TiNbO4(100) slab (Cmmm), 10.0 Å thick layer by optB88-vdW (remark: doubtful: the average over energy may be far from the value at the Fermi level itself, and can even change the other way) => density of states within about 0.2 eV of the Fermi energy 0.434 states/eV per atom
Nb2SC(010) slab (Imm2), 9.5 Å thick layer by PBE => ⟨d_NN⟩ 2.278 Å, slab thickness between the outermost nuclei 8.231 Å, shortest nearest-neighbor distance 2.121 Å
Pd4Ga19Pb (P4/m) by LDA (remark: doubtful) => density of states within about 0.4 eV of the Fermi energy 0.265 states/eV per atom
Ni2Ge (dinickel germanide) (P6_3/mmc) by PW91 => density of states within about 0.2 eV of the Fermi energy 0.605 states/eV per atom
NbSn2S6 (P-3m1), P_S center (site 3 of 3), substituted fraction x = 1/24 by PBE+D3(BJ) => energy of substitution 1.47 eV
ordered Na0.5Li0.5BaPdH3 (P-3m1) by PBE => volume per atom 15.7 Å³ per atom
tetragonal silver indium selenide by LDA => volume per atom 27.0 Å³ per atom; vs experiment: volume = 27.00 Å³/atom (diffraction)
Ba2InBi (Amm2) by PET-OMAD-S (machine-learned potential) => volume per atom 39.6 Å³ per atom
PdNiGeSi (Pmm2) by r²SCAN (remark: doubtful: it includes the strain energy of another functional's geometry) => enthalpy of formation -0.27 eV/atom
TiCoCuAl (Pmm2) by r²SCAN => unit-cell edge length a 2.655 Å, length of lattice vector b 3.859 Å, length of lattice vector c 5.060 Å, volumetric mass density 6.321 g/cm3, ⟨d_NN⟩ 2.406 Å, shortest nearest-neighbor distance 2.352 Å
CuPt-type In0.5Ga0.5As(11-20) slab, 6.2 Å thick layer by PBEsol => specific surface energy 0.61 J/m^2
Nb (niobium), film with its surfaces parallel to the (001) planes, slab thickness of about 10 Å by LDA => density of states within about 0.2 eV of the Fermi energy 1.053 states/eV per atom
β-MoB2 (R-3m), neutral B vacancy (site 1 of 2), 24-atom cell, Mo-rich by PBE => defect formation energy 2.03 eV
Ti8C2SeS (C222) by PBE => volumetric mass density 4.453 g/cm3, ⟨d_NN⟩ 2.165 Å, unit-cell edge length a 6.403 Å, length of lattice vector b 9.405 Å, length of lattice vector c 6.415 Å, S–neighbour distance averaged over the 6 closest atoms 2.260 Å
YScTa2Ga4As4 (C222) by PET-MAD-S 1.6 (machine-learned potential) => VRH shear modulus G 74.54 GPa, Young's modulus E in the Hill approximation 182.6 GPa, ω_max(Γ) of the simulation cell 307.3 cm^-1, ΔH_mix relative to ScTaGa2As2 (F222) and YTaGa2As2 (F222) 1.637 meV atom⁻¹
Hf3Zr2N5 (R-3m) by PBEsol => unit-cell edge length a 3.192 Å, length of lattice vector c 39.18 Å
HfSe (P-6m2) by WC => density of states within about 0.2 eV of the Fermi energy 0.096 states/eV per atom
Pd2Si (palladium silicide) (Pnma), neutral V_Pd center (4-fold site), 24-atom simulation cell by PBE => density of states within about 0.4 eV of the Fermi energy 0.210 states/eV per atom
Th2SbO2I (P4mm), Te_I center, substituted fraction x = 1/4 by PET-MAD-S 1.6 (machine-learned potential) => energy of substitution 0.36 eV
Mg3ZnS3O (Amm2), neutral Mg_Zn center, 32-atom simulation cell, with respect to the elemental phases by SevenNet-l3i5+D3(BJ) (machine-learned potential) => defect formation energy -1.12 eV
ordered AlP0.4As0.6 (Cm), neutral V_As center (site 1 of 3), 30-atom simulation cell by PBE => total spin magnetic moment of the cell 0.993 μ_B, largest atomic spin magnetic moment 0.052 μ_B
Ba3Zn2As4(010) slab (C2/m), 9.0 Å thick layer by PBE+D3(BJ) => E_vac − E_VBM 3.03 eV
Ag4BrClI2 (I4mm) by MACE-MPA-0+D3(BJ) (machine-learned potential) (remark: doubtful: it relaxed to a cell whose proportions differ from the given one's by over 8%) => B_0 14 GPa
Bi2Sb2Se3Te3 (Cm) by PBE => volume per atom 33.3 Å³ per atom